{"formula": "Mg15Bi", "sg": "P-6m2", "case": "neutral Mg vacancy (site 4 of 5), 32-atom cell, Bi-rich", "xc": "r2SCAN", "formation energy [eV]": 0.54}
{"formula": "SrPd3Au2", "sg": "P6/mmm", "case": "neutral Sr-on-Au antisite, 36-atom cell", "xc": "PBEsol+DMFT", "largest lasting moment of a d shell in the paramagnet [μB]": 0.018, "largest instantaneous moment of a d shell [μB]": 0.560}
{"formula": "Ga2SSeTe", "sg": "Cm", "case": "Cl incorporated on the Se sublattice, 1 in 6", "xc": "HSE06", "remark": "doubtful: this method may have relaxed the cell to another structure than the given one", "calculated widest gap near the Fermi level [eV]": 1.040}
{"formula": "2H-CdI2", "sg": "P-3m1", "xc": "PBE0@PBE", "calculated band gap [eV]": 3.93, "measured": "band gap 3.48 eV (an indirect gap, at 77 K, by optical absorption, on a single crystal)"}
{"formula": "AuCu3In", "sg": "Imma", "xc": "r2SCAN", "density of states within about 0.2 eV of the Fermi level [states/eV per atom]": 0.279}
{"formula": "ThPbI5Br", "sg": "Cc", "xc": "r2SCAN", "hole mass (harmonic mean over directions) [m_e]": 0.591, "highest zone-centre vibration of the computed cell [cm⁻¹]": 179.3, "energy of mixing from ThPbI6 and ThPbBr6 in the P-31c structure [meV/atom]": 2.662}
{"formula": "TaP", "sg": "I41md", "xc": "r2SCAN0+SOC", "calculated gap between filled and empty levels [eV]": 0.046}
{"formula": "Mn3SnC", "sg": "Cmcm", "xc": "SevenNet-l3i5 (machine-learned potential)", "volume [Å³ per atom]": 12.4}
{"formula": "Li2CoGeS4", "sg": "Pc", "case": "neutral S interstitial, 32-atom cell", "xc": "r2SCAN+rVV10", "net spin moment of the cell [μB]": 12, "largest spin moment on one atom [μB]": 2.392}
{"formula": "Ba2PbZr3O9", "sg": "C2", "xc": "PBEsol", "mean electron effective mass [electron masses]": 0.63}
{"formula": "Sr2N2Cl", "sg": "C2/c", "case": "(010) facet, 8.1 Å film", "xc": "LDA", "ionization potential [eV]": 1.59}
{"formula": "KSr2BiO5", "sg": "Immm", "xc": "r2SCAN", "formation energy [eV per atom]": -2.11}
{"formula": "CaZrO3", "sg": "R3c", "case": "(11-20) facet, 5.6 Å film", "xc": "MS1", "ionization potential [eV]": 5.69}
{"formula": "Cd3HgSe4", "sg": "Amm2", "xc": "MS2", "hole mass (harmonic mean over directions) [m_e]": 0.116}
{"formula": "Mg4PdAg2", "sg": "R-3m", "case": "neutral Mg vacancy (7-fold site), 28-atom cell", "xc": "HSE06", "density of states within about 0.4 eV of the Fermi level [states/eV per atom]": 0.313}
{"formula": "Sc2AlSi2", "sg": "C2/m", "case": "Ga incorporated on the Si sublattice, 1 in 12", "xc": "r2SCAN", "substitution energy [eV]": 0.44}
{"formula": "Pd2AuCu3", "sg": "P4/mmm", "case": "Zn incorporated on the Pd sublattice, 1 in 8", "xc": "r2SCAN", "density of states within about 0.4 eV of the Fermi level [states/eV per atom]": 0.281}
{"formula": "α-HgS", "case": "Cr incorporated on the Hg sublattice, 1 in 12", "xc": "r2SCAN+rVV10", "lattice constant a [Å]": 4.054, "lattice constant c [Å]": 9.549, "mean distance from the doped site to its 2 nearest neighbours [Å]": 2.396, "change in volume per atom [%]": -3.315}
{"formula": "Y6ZnSe5", "sg": "C2/m", "case": "(010) facet, 12.1 Å film", "xc": "r2SCAN+SOC", "density of states within about 0.2 eV of the Fermi level [states/eV per atom]": 0.433}
{"formula": "Sr4TaTi3O12", "sg": "Im-3m", "case": "neutral Sr vacancy, 40-atom cell, from the pure elements", "xc": "r2SCAN+D3(BJ)", "formation energy [eV]": 4.18}
{"formula": "RhZn15", "sg": "P312", "case": "neutral interstitial B atom, 48-atom cell", "xc": "HSE06", "density of states within about 0.4 eV of the Fermi level [states/eV per atom]": 0.178}
{"formula": "NaAlSe2", "sg": "I-42d", "xc": "PET-OMat-S (machine-learned potential)", "remark": "without LO-TO splitting", "highest zone-center phonon frequency [cm⁻¹]": 364}
{"formula": "Ti2MoSb", "sg": "P4/mmm", "xc": "r2SCAN+SOC", "formation energy [eV per atom]": -0.37}
{"formula": "Pt4Cu3", "sg": "R3", "xc": "r2SCAN+SOC", "density of states within about 0.4 eV of the Fermi level [states/eV per atom]": 0.733}
{"formula": "Pt3ZrTeSe7", "sg": "P3m1", "case": "Br substituting for Se (site 7 of 7), 1 in 21", "xc": "r2SCAN+D3(BJ)", "substitution energy [eV]": 0.53}
{"formula": "Pt3Se4Te2", "sg": "Cm", "case": "two-dimensional (2D) nanosheet, 2 layers", "xc": "HISS+SOC", "remark": "doubtful: this k-mesh is coarse for a metal", "ionization potential [eV]": 4.57}
{"formula": "Y6IrO12", "sg": "R-3", "xc": "r2SCAN+rVV10", "largest spin moment on one atom [μB]": 1.405}
{"formula": "Cs2RuCl6", "sg": "Fm-3m", "case": "(110) surface, 10.7 Å film", "xc": "PBEsol", "largest spin moment on one atom [μB]": 1.344}
{"formula": "MnRuCoGa", "sg": "F-43m", "xc": "HSE06", "net magnetic moment [μB per atom]": 1.25}
{"formula": "LiCuAg3Zn4", "sg": "Imm2", "xc": "SevenNet-0 (machine-learned potential)", "formation energy [eV per atom]": -0.10}
{"formula": "RbLi2BiCl6", "sg": "R-3", "xc": "r2SCAN", "calculated band gap [eV]": 4.25}
{"formula": "SrCuGe", "sg": "P-6m2", "case": "(11-20) facet, 6.2 Å film", "xc": "r2SCAN", "calculated band gap [eV]": 0.00}